DFT results

orthorhombic LaGaO3 (space group Pnma) was studied in HSEsol, where its calculated smallest direct band-gap energy Eg,dir equals 5.75 eV, its calculated band gap with SOC equals 5.66 eV, its density ρ equals 7.42 g/cm3 and its decomposition energy (negative if stable) equals -21 meV per atom. Experimentally, it has a band gap of 4.4 eV and a density of 7.208 g/cm³ (perovskite, from unit-cell volume). Nd3B2N4 (space group Immm) was studied in r2SCAN, where its bulk modulus B0 equals 157 GPa. Within r2SCAN, the (110) face of C16 Zr2Ni (space group I4/mcm) (no spin) is found to have a surface energy σ of 2.0 J m⁻². Cu8Ga7RhO16 (space group P1) was studied in r2SCAN, where its shear modulus μ equals 33 GPa and its Young's modulus E equals 87 GPa. Within r2SCAN+rVV10, NdGaSi (neodymium gallium silicide) (space group I41md) (remark: 4f moments left out) is found to have a net magnetization of 0.0 μB per atom. Experimentally, NdGaSi (tetragonal alpha-ThSi2 type, Ga/Si disordered, I41/amd) has a saturation moment per atom of 0.9667 μB (single crystal, 2 K, VSM magnetisation). Na2AgF4 (sodium silver fluoride) (space group P21/c) was studied in r2SCAN, with faces that a learned potential relaxed and DFT didn't, where its E_form of a 5 nm particle from MLFF-relaxed slabs not re-relaxed in DFT equals -2.230 eV/atom. intermetallic Y2Pt7Ga12 (space group P-6) was studied in r2SCAN, where its shear modulus μ equals 41 GPa and its Young's modulus E equals 113 GPa. The (010) face of intermetallic Sm3Cu6Sn5 (space group Immm) was studied in r2SCAN, where its surface energy σ equals 1.0 J m⁻². The (110) face of Ni2BeSi (nickel beryllium silicide) (space group Fm-3m) was studied in RPBE (remark: on (110), next to Ni), where its DFT-RPBE H2 dissociation barrier starting from the gas-phase molecule equals 0.38 eV and its RPBE transition-state energy for H2 dissociation equals 0.38 eV. Zn3Te2Se (space group Cc) was studied in r2SCAN+rVV10, where its static relative permittivity equals 10. Within r2SCAN, Sr2FeCrAsO3 (space group P4/nmm) is found to have a volume of 15 Å3/atom. The (-111) surface of Ag2BiCuO4 (space group P1) was studied in r2SCAN, where its surface energy σ equals 0.6 J m⁻². Within HSE06, SrCr2O7 (strontium chromium oxide) (space group P42/nmc) is found to have a calculated smallest direct band-gap energy Eg,dir of 3.95 eV. Within r2SCAN, Hf5NbN6 (space group C2/m) is found to have a shear modulus μ of 157 GPa and a Young's modulus E of 399 GPa. Within r2SCAN, intermetallic LuThNi10 (space group Pmmm) is found to have a net magnetization of 0.3 μB per atom. Within r2SCAN+rVV10, Sr3GeS4 (space group Pmn21) is found to have a net magnetization of 0.0 μB per atom.